Mg2Cd (space group Fm-3m) (on the lattice of Mg2Sn) was studied in PW91, where its density of states within about 0.2 eV of the Fermi level equals 0.501 states/eV per atom and its mean Fermi velocity equals 9.272 10⁵ m/s.
Within DFT (PBEsol), TiWGe4 (space group P4/mmm) is found to have a resistivity times mean free path, ρλ (along c) of 21.70 10⁻¹⁶ Ω m².
As measured, PbS (Fm-3m) has a longitudinal speed of sound of 3460 m/s, or 3.46 km/s (NaCl type), a transverse speed of sound of 2.049 km/s (295 K, Voigt-Reuss-Hill average of measured elastic constants) and a Debye temperature of 227 K (cubic, single crystal). Within PET-OMAD-S (machine-learned potential), galena (PbS) (space group Fm-3m) (rock-salt (B1) input geometry) is found to have a longitudinal speed of sound in a polycrystal of 3.354 km/s, a transverse speed of sound in a polycrystal of 1.808 km/s and an elastic Debye temperature of 203.5 K.
As measured, unstrained ZnSe (F-43m) has a hole mass of 0.6 m_e (density-of-states). Within DFT (PBEsol), sphalerite ZnSe (biaxial ε_∥ = -0.75%, (001) plane) is found to have a hole mass (harmonic mean over directions) of 0.218 m_e, an energy relative to the unstrained cell of 0.725 meV/atom and a mean in-plane stress, positive in tension of -0.608 GPa.
In the lab, unstrained SiC (β (cubic, diamond-type), F-43m) shows a band gap of 2.2 eV. 3C-SiC (space group F-43m) (uniaxial strain ε = -1% along [001]) was studied in HSE06@PBE, where its calculated band gap equals 2.1 eV.
Li4HI3 (space group Pm-3m) was studied in PET-OMAD-S (machine-learned potential), where its bulk modulus equals 23 GPa.
Within DFT (PBEsol), antifluorite Rb2Te (space group Fm-3m) is found to have a Poisson's ratio (Hill average) of 0.306, a longitudinal speed of sound in a polycrystal of 2.483 km/s, a transverse speed of sound in a polycrystal of 1.312 km/s and an elastic Debye temperature of 118.5 K.
Experiment gives AuCu (P4/mmm) a volume of 14.39 Å³/atom (diffraction). L10 AuCu (space group P4/mmm) was studied in DFT (PBEsol), where its volume equals 14 Å³/atom.